Simulation summary

Task: estimate the r2SCAN result for a Cl atom occupying a S lattice site in a sheet of tantalum(IV) sulfide (1-in-24 replacement).
Answer: E_vac − EF 5.28 eV

Task: estimate the RPBE result for a freestanding sheet of WNbS4 [Cm, monoclinic] (thickness 1 layer).
Answer: E_vac − EF 5.78 eV

Q: What does r2SCAN give for the (110) surface of Ti [Fm-3m] (4.3 Å film)?
A: The E_vac − EF is 3.34 eV.
As measured, Ti (P63/mmc) has a work function of 4.33 eV.

Task: estimate the PBE result for the (010) surface of Hf4CN [Cmmm] (11.3 Å film).
Answer: E_vac − EF 3.38 eV

Task: estimate the PBE+SOC result for a freestanding sheet of ReMo3S8.
Answer: E_vac − EF 4.43 eV

Q: What does PBEsol give for a (001)-oriented surface of monteponite (cadmium(II) oxide) (thickness t = 9.4 Å) (remark: doubtful)?
A: The E_vac − EF is 4.96 eV.

Task: estimate the r2SCAN result for SnCuAu2 (110) [P4mm, tetragonal] (thickness t = 10.1 Å).
Answer: E_vac − EF 4.68 eV

Q: What does revPBE+D3(BJ) give for Si2CGe (110) [Pmn21, orthorhombic] (thickness t = 9.2 Å)?
A: The E_vac − EF is 4.24 eV.

Task: estimate the r2SCAN result for PtPd (100) [P4/nmm, tetragonal] (thickness t = 4.1 Å).
Answer: E_vac − EF 4.97 eV

Q: What does WC give for L10 PtNi (110) [P4/mmm, tetragonal] (thickness t = 9.5 Å)?
A: The E_vac − EF is 5.43 eV.

Task: estimate the RPBE result for PdIrGe (100) [P4/nmm, tetragonal] (thickness t = 3.8 Å).
Answer: E_vac − EF 4.69 eV

Task: estimate the PBEsol result for TiHfN (010) [Pmn21, orthorhombic] (thickness t = 10.3 Å).
Answer: E_vac − EF 3.71 eV